r²SCAN run on InAl₅As₄Sb₂ (P3m1) finished: volume = 25.8 Å³/atom
PET-OMat-S (machine-learned potential) run on Sr₂IrRhN₂ (Pmmm) finished: volume = 18.8 Å³/atom
LDA run on AlBAs₂ (R3m) finished: volume = 17.7 Å³/atom
LC-ωPBE run on RbCu₂VS₄ (Ama2) finished: volume = 23.0 Å³/atom; vs observed: volume 22.71 Å³/atom (293 K, diffraction)
PBEsol run on SnGe6Si (I-4), +1% biaxial strain in the (001) plane finished: volume = 24.0 Å³/atom
PBEsol run on SrCdIn (Imm2) finished: volume = 28.1 Å³/atom
SOGGA run on Ba₄Ra₂As₃I₃ (P1̄) finished: volume = 40.9 Å³/atom
PET-OMat-S (machine-learned potential) run on KScO₂ (P6₃/mmc) finished: volume = 14.1 Å³/atom
HSE06 run on Ba₂HfSe₄ (I4/mmm) finished: volume = 31.2 Å³/atom
PBEsol+U run on MgZn₅Se₄Te₂ (P3m1) finished: volume = 24.5 Å³/atom
r²SCAN run on BaAs₂B₂O₇ (R32) finished: volume = 12.8 Å³/atom
HSE12s run on MoIr5 (Cmmm) finished: volume = 14.0 Å³/atom
r2SCAN+D3(BJ)-ATM run on HfPd₆Zn (P4/mmm) finished: volume = 15.1 Å³/atom
r²SCAN run on RbH (R3m) finished: volume = 26.8 Å³/atom; vs observed: RbH (Fm-3m): volume 27.35 Å³/atom (298 K, diffraction)
vdW-DF-C09 run on RbLiZnF6 (P312) finished: volume = 15.4 Å³/atom
MACE-MPA-0 (machine-learned potential) run on Cs3RbAu2As2 (Pm) (remark: doubtful: it relaxed to a cell whose proportions differ from the given one's by over 8%) finished: volume = 38.1 Å³/atom
r²SCAN run on Nb₄B₂SnAs (P6̄m2) finished: volume = 15.7 Å³/atom
HSE06 run on KNa₂As (Pmmn) finished: volume = 30.0 Å³/atom
r²SCAN run on In₂CuGa₃O₆ (C2/m), (001) biaxial strain, ε = -1.5% finished: volume = 11.8 Å³/atom
r²SCAN run on HfZr3Ta4N4 (I4mm) finished: volume = 14.4 Å³/atom
WC run on cubic ReO₃, under uniaxial strain of +1.5% in the [111] direction finished: volume = 13.4 Å³/atom; vs observed: unstrained ReO3 (Pm-3m): volume 13.02 Å³/atom (diffraction)
HSE06 run on LaFe2Si (R-3m) (remark: doubtful) finished: volume = 19.9 Å³/atom
LDA run on K2PbGeBr6 (R3) (remark: doubtful: it relaxed to a cell whose proportions differ from the given one's by over 8%) finished: volume = 32.7 Å³/atom
HSEsol run on BaPt₂BAs (I4mm) finished: volume = 19.4 Å³/atom
PBEsol run on Ag₄CuAu₃P₄ (I4̄2m) finished: volume = 16.8 Å³/atom
MEAM (force field) run on B2 CoAl (Pm-3m) finished: volume = 11.7 Å³/atom
r2SCAN+D3(BJ)-ATM run on Cd2ThS4 (Cmmm) finished: volume = 24.0 Å³/atom
r2SCAN+rVV10 run on K4TeSe (P4/mmm) finished: volume = 40.8 Å³/atom
HSE06 run on MgGeSe₂ (P3̄m1) finished: volume = 21.8 Å³/atom
LDA run on ordered Cd₀.₂₅Hg₀.₇₅Te (I4̄2m), under an applied pressure of 1 GPa finished: volume = 33.1 Å³/atom
PBEsol run on Sr₂Cu₃O₅ (Cmmm) finished: volume = 12.9 Å³/atom
r²SCAN run on La2CuO4 (Cmce) finished: volume = 13.6 Å³/atom; vs observed: volume 13.58 Å³/atom (diffraction)